Co<sub>10</sub>B<sub>4</sub>CTe in #97, ε<sub>biax</sub> = -2% in the (001) plane | DFT (PBE) | average volume per atom 9 Å³ per atom
Sr2SnS4 in Ama2, -2% uniaxial strain along [100] | DFT (PBEsol) | average volume per atom 26 Å³ per atom; vs observed: unstrained Sr2SnS4 (Ama2): volume 26.61 Å³/atom (diffraction)
wurtzite HgS | DFT (PBE) (remark: doubtful) | average volume per atom 27 Å³ per atom; vs observed: HgS (F-43m): volume 25.05 Å³/atom (diffraction)
Y<sub>2</sub>Sc<sub>2</sub>InN<sub>5</sub> in #160 | SevenNet-l3i5 (machine-learned potential) | average volume per atom 13 Å³ per atom
In2GaSbAs2 in P3m1 | DFT (PBEsol) | average volume per atom 28 Å³ per atom
HfGe<sub>5</sub>N<sub>8</sub> in #82 | r2SCAN meta-GGA | average volume per atom 12 Å³ per atom
Ge<sub>2</sub>Ga<sub>2</sub>Te<sub>5</sub> in #164, ε<sub>biax</sub> = +2% in the (0001) plane | DFT-LDA | average volume per atom 26 Å³ per atom
CaCu<sub>5</sub> in #191 | DFT (PBE) | average volume per atom 15 Å³ per atom